| formula | space group | system | functional | volume [A^3/atom] | measured |
|---|---|---|---|---|---|
| Ba6SiGeO10 | I-42m | +0.5% biaxial strain in the (110) plane | DFT-r2SCAN | 17.1 | - |
| rhombohedral BiFeO3 | R3c | at 10 GPa | DFT-PBEsol | 11.2 | BiFeO3 (R3c) at ambient pressure: volume 12.46 Å³/atom (298 K, diffraction) |
| Ba₃HfTi₂O₉ | P4mm | - | MACE-MPA-0 (machine-learned potential) | 13.8 | - |
| wurtzite zinc selenide | - | - | SevenNet-0 (machine-learned potential) | 23.7 | volume 22.39 Å³/atom (diffraction) |
| Hg4S3Te | I-42m | I-42m order | DFT (LDA) | 26.8 | - |
| wurtz-stannite AgCd₂GaS₄ | - | - | DFT-PBEsol | 22.8 | volume 23.30 Å³/atom (293 K, diffraction) |
| Au₃Ag₂Sn | C2/m | (001) biaxial strain, ε = -0.5% | DFT-PBEsol | 17.8 | - |
| LuTaPtZn | P4mm | - | DFT-PBEsol | 17.8 | - |